Computed values

Task: estimate the PBEsol result for LuInAl2O6 (P-3m1).
Answer: atomic volume 11.1 Å³/atom

Q: What does r2SCAN give for CaLa2O4 (Fd-3m)?
A: The atomic volume is 18.6 Å³/atom.

Task: estimate the HSE06 result for L21 MnCo2Al.
Answer: spin polarization near the Fermi level -40.49 % and maximum atom-resolved spin moment 3.948 μB

Q: What does HSE06 give for LaAuSn (P6_3mc) (-1% (0001) biaxial strain)?
A: The atomic volume is 25.9 Å³/atom.

Task: estimate the WC result for Cd4ZnGa (P4/mmm).
Answer: computed Eg 0.00 eV

Q: What does r2SCAN give for AgAlS2 (P3m1) (+3% biaxial strain in the (0001) plane)?
A: The a-axis length is 3.622 Å, the c-axis lattice parameter is 6.742 Å, the theoretical density is 4.312 g/cm^3, the avg. NN distance rNN is 2.441 Å, the shortest Ag nearest-neighbour distance is 2.429 Å and the maximum first-shell Ag–neighbour separation r_max is 2.711 Å.
In experiments on unstrained AgAlS2 (chalcopyrite, I-42d), the density is 3.94 g/cm³. In experiments on unstrained AgAlS2 (P3m1), a = 3.5, c = 6.84 Å (diffraction).

Task: estimate the r2SCAN result for Na2Rh (Fm-3m).
Answer: computed Eg 0.00 eV

Task: estimate the vdW-DF-cx result for Sc2Ga3N5 (Imm2).
Answer: effective mass of electrons 0.80 m₀

Q: What does SCAN give for RbMoSeO6 (P312) (under uniaxial strain of +3% in the [11-20] direction)?
A: The electronic density of states near the Fermi level (within about 0.2 eV) is 0.190 states/eV per atom.

Q: What does HSE06 give for chalcopyrite AgAlSe2 (I-42d) (+1% uniaxial strain along [100])?
A: The computed Eg^dir is 2.314 eV.
Experiment gives unstrained AgAlSe2 (I-42d) a band gap of 2.55 eV.

Q: What does PET-OMAD-S (machine-learned potential) give for CuSbN2 (I-42d)?
A: The lowest optical phonon frequency at Γ (imaginary shown as negative) is 65.37 1/cm.

Q: What does r2SCAN give for scheelite-type lutetium orthovanadate?
A: The lowest optical phonon frequency at Γ (imaginary shown as negative) is 113.8 1/cm, the lattice thermal conductivity (κxx + κyy + κzz)/3 at 300 K is 6.285 W m-1 K-1, the lattice thermal conductivity κ⊥ (normal to c) at 300 K is 6.695 W m-1 K-1, the κL,c(300 K) is 5.465 W m-1 K-1 and the average lattice thermal conductivity of the isotopically pure crystal at 300 K is 6.288 W m-1 K-1.
Experiment gives LuVO4 (I41/amd) a thermal conductivity of 7.5 W/(m K) (single crystal, along a, undoped, approximate literature average). Experiment gives LuVO4 (zircon type, I41/amd) a thermal conductivity of 9.77 W/(m K) (along c).

Q: What does PBEsol give for Sr5Te4Se (C2/m)?
A: The K0 is 37 GPa.

Q: What does HSE06 give for TlInBi2S4 (R-3m) (2 + 2 superlattice)?
A: The atomic volume is 26.9 Å³/atom.

Task: estimate the r2SCAN+SOC result for Zn2Pt5Cu (I4/mmm) (lattice fixed to that of Mg2Pt5Cu) (remark: doubtful).
Answer: electronic density of states near the Fermi level (within about 0.2 eV) 0.566 states/eV per atom

Task: estimate the r2SCAN result for Sr2CdAsSb (Cmc2_1).
Answer: formation energy -1.10 eV per atom

Task: estimate the G0W0+BSE result for ScAlO3 (Pm-3m).
Answer: RI at 589 nm (incl. excitons) 2.418

Task: estimate the r2SCAN result for BaPbSO6 (P312) (remark: without LO-TO splitting).
Answer: top zone-centre optical mode 708 1/cm

Task: estimate the PET-OMat-S+D3(BJ) (machine-learned potential) result for YScIn2N4 (I4/mmm) (at 4 GPa).
Answer: atomic volume 12.6 Å³/atom

Task: estimate the GAM result for Nb2AgC (R-3m).
Answer: electronic density of states near the Fermi level (within about 0.2 eV) 0.494 states/eV per atom and average vF 4.354 10⁵ m/s

Task: estimate the PBEsol result for YAgGa (P6_3/mmc).
Answer: orientationally averaged ρλ figure of merit 11.72 10⁻¹⁶ Ω m², ρλ perpendicular to the c-axis 17.17 10⁻¹⁶ Ω m², product of resistivity and electron mean free path along the c direction 7.167 10⁻¹⁶ Ω m², Poisson's ratio (Hill) 0.262, polycrystalline longitudinal sound velocity 4.513 km/s and polycrystalline shear wave velocity 2.562 km/s

Q: What does r2SCAN give for Sc3InN4 (I4/mmm) (under uniaxial strain of +1% in the [001] direction)?
A: The a-axis length is 4.536 Å, the c-axis lattice parameter is 9.214 Å, the theoretical density is 5.356 g/cm^3, the avg. NN distance rNN is 2.251 Å, the shortest Sc nearest-neighbour distance is 2.221 Å and the maximum first-shell Sc–neighbour separation r_max is 2.304 Å.

Task: estimate the PBEsol+SOC result for MnNi2CuN (P4/mmm) (remark: not the ground state).
Answer: electronic density of states near the Fermi level (within about 0.2 eV) 0.736 states/eV per atom, maximum atom-resolved spin moment 3.140 μB and maximum absolute m_orb over all atomic sites 0.025 μB

Task: estimate the HSE06 result for PdAuNi2Sn8 (I4/mmm).
Answer: electronic density of states near the Fermi level (within about 0.4 eV) 0.340 states/eV per atom, shear modulus (VRH average) 26.87 GPa, VRH Young's modulus 73.19 GPa, frequency of the highest optical mode at Γ in the computed cell 174.3 1/cm, mixing energy relative to PdNiSn4 and AuNiSn4 in the P4/mmm structure 1.386 meV per atom and Poisson's ratio (Hill) 0.362